Simulation summary

Within vdW-DF-cx, RbCuMnN₂ (No. 115) is found to have a computed electronic band gap of 0.00 eV.
Experiment gives unstrained GaN (wurtzite, P63mc) a band gap of 3.4 eV (at Γ). Within GW (G0W0@PBE), α-GaN (under biaxial strain of +3% in the (112̄0) plane, other dimensions fixed) is found to have a computed electronic band gap of 2.04 eV.
Within HSE03, a free-standing 2D crystal of PbHgSe₂ (in-plane strain: -0.75%, biaxial) is found to have a computed electronic band gap of 0.95 eV.
TiWGe (No. 189) (under an applied pressure of 3 GPa) was studied in DFT-PBE, where its computed electronic band gap equals 0.00 eV.
Within DFT-PBEsol, SMoO6 (P21/m) (remark: doubtful: the gap is so narrow that the bands may be crossed or inverted) is found to have a computed electronic band gap of 0.09 eV.
TiSiP₂I₂ (No. 6) (under an applied pressure of 1 GPa) was studied in DFT (LDA), where its computed electronic band gap equals 0.00 eV.
In the lab, unstrained TiSi2 (Fddd) shows a band gap of 0 eV (a metal, no gap). Within optB86b-vdW, C54 TiSi₂ (No. 70) (+1.5% biaxial strain parallel to (010)) is found to have a computed electronic band gap of 0.00 eV.
Ag4Br3Cl (Pm-3m) was studied in hybrid DFT (HSE06), where its computed electronic band gap equals 2.00 eV.